Calculations on Mg₂Co₂Si in P4/mbm, no. 127 with hybrid DFT (HSE06) yield a computed band gap of 0.00 eV.

With DFT (r2SCAN), we obtain for a (100)-oriented PbTi₂O₅ surface in Pmmn, no. 59 (3.7-Å-thick slab) a computed band gap of 3.61 eV.

Calculations on a (101)-oriented Y₃Ag₂In surface in P4/mmm, no. 123 (10.3-Å-thick slab) with DFT-PBEsol yield a computed band gap of 0.00 eV.

Calculations on BaPdNiZn in R3m, no. 160 with hybrid DFT (HSE06) yield a computed band gap of 0.00 eV.

With hybrid DFT (HSE06), we obtain for a (101̄0)-oriented BaRh₂Sb surface in R3̄m, no. 166 (6.5-Å-thick slab) a computed band gap of 0.00 eV.

Calculations on the (001) surface of SrGa2Al in Pnma (11.4 Å film) with WC yield a computed band gap of 0.00 eV.

With DFT (r2SCAN), we obtain for Ni₈CuAu in C2/m, no. 12 a computed band gap of 0.00 eV.

With hybrid DFT (HSE06), we obtain for a (010)-oriented Cd₄ZnS₄Te surface in Imm2, no. 44 (8.3-Å-thick slab) a computed band gap of 1.74 eV.

In experiments on bulk IrGe (Pnma), the band gap is 0 eV (a metal, no gap). With HSE03, we obtain for a (110)-oriented IrGe surface in Pnma, no. 62 (7.5-Å-thick slab) a computed band gap of 0.00 eV.

With HSE03, we obtain for UAu₂Al₂ in Cmme, no. 67 (remark: not the ground state) a computed band gap of 0.00 eV.

Calculations on a (110) surface slab of Zr₂PdAl (approximately 11 Å thick, with Ga on the outermost Al sites) with DFT-PBEsol yield a computed band gap of 0.00 eV.

With HISS+SOC, we obtain for Fr2VOF5 in I4mm a computed band gap of 5.64 eV.